Calculated properties

Crystal; Symmetry; Case; Functional; Remark; Result; measured
Ba2 O6 Sr1 W1; R-3; +1% uniaxial strain parallel to [0001]; DFT (PBEsol); -; volume 15.7 Å³ per atom; -
Cd1 Se1; Fm-3m; initial structure: rock salt; WC; doubtful: it includes the strain energy of another functional's geometry; energy relative to the wurtzite structure 82.68 meV/atom; -
Cr2WMoN4; Pmm2; -1.5% biaxial strain in the (001) plane; DFT (PBEsol); -; calculated band gap 0.00 eV; -
alpha-CsReO4; I41/amd; -; DFT (PBEsol); -; "lowest optical phonon at the zone centre (negative if imaginary) -57.43 cm⁻¹; mean electronic relative permittivity 2.665; long-wavelength refractive index (mean over directions) 1.633; birefringence (extraordinary less ordinary index) -0.005"; -
Ga5P4As; Cm; -; PET-OMAD-S (machine-learned potential); -; bulk modulus 75 GPa; -
Co1 Ge2 Pd3 Si2; Pm; -; DFT (PBEsol); -; formation energy -0.53 eV per atom; -
HfTiO4; Pc; -1.5% biaxial strain in the (010) plane, other dimensions held; DFT (PBEsol); doubtful; mean electron effective mass 2.54 electron masses; -
B1 Cl1 N2 Zr1; I-4m2; -; PET-MAD-S 1.6 (machine-learned potential); -; formation energy -1.38 eV per atom; -
Al2 Gd1 O6 Yb1; P-3m1; at 5 gigapascals; DFT (PBEsol); -; "lattice constant a 3.402 Å; lattice constant c 11.31 Å; density 7.033 g/cm³; mean distance to the nearest neighbour 1.914 Å; shortest distance from Al to its first shell of neighbours 1.792 Å; longest distance from Al to its first shell of neighbours 1.964 Å"; -
Mo1 S1 Se1; P-3m1; -; PBE+D3(BJ); -; formation energy -0.83 eV per atom; -
Fe7 Ir1; P-6m2; at 4 gigapascals; r2SCAN meta-GGA; -; density of states within about 0.2 eV of the Fermi level 1.149 states/eV per atom; -
PbSnO3; R3m; -; PET-OMat-S (machine-learned potential); -; volume 14.4 Å³ per atom; PbSnO3 (Fd-3m): volume = 15.39 Å³/atom (diffraction)
CdHgBe2Te4; P3m1; -; optB88-vdW; -; hole mass (harmonic mean over directions) 0.218 m_e; -
Ge3 Si1; P-6m2; +1% uniaxial strain parallel to [0001]; r2SCAN meta-GGA; -; mean transverse strain -0.107 %; -
Cd1 Mg2 Se4 Zn1; Pm; +2% uniaxial strain parallel to [100]; revPBE; -; "energy relative to the unstrained cell 2.201 meV/atom; uniaxial stress, positive in tension 1.271 GPa"; -
C1 Re3; Cmcm; at 6 gigapascals; DFT (PBE); -; "lattice constant a 2.793 Å; lattice constant b 9.256 Å; lattice constant c 7.593 Å; density 19.31 g/cm³; mean distance to the nearest neighbour 2.155 Å"; -